Simulation summary

DFT-r2SCAN predicts that W8HSe16 (P-6m2, #187) has an atomic volume of 20.9 Å³/atom. DFT-HSE06 predicts that strontium gallate (P2_1/c, #14) has a total magnetic moment per atom of 0.00 μB/atom. DFT-r2SCAN gives the (231) Ca6NiCu5As6 surface (Amm2, #38) a r2SCAN E_ads(CH4, molecular) of -0.18 eV. r2SCAN+rVV10 predicts that carbon dioxide (P4_2/mnm, #136) has a compression modulus of 11 GPa. In experiments on CO2 (Pa-3), the bulk modulus is 8 GPa (from measured speeds of sound). r2SCAN+U+rVV10 gives Cu(O2)2 (Pnnm, #58) an atomic volume of 9.7 Å³/atom. DFT-r2SCAN predicts that YNi4Si (Cmmm) has a shear modulus G of 79 GPa and an E of 205 GPa. DFT-r2SCAN gives NiPdAl3 (P3m1, #156) an atomic volume of 14.7 Å³/atom. r2SCAN+rVV10 predicts that ZnGa2Se2S2 (P-42m, #111) has a formation energy of -0.81 eV per atom.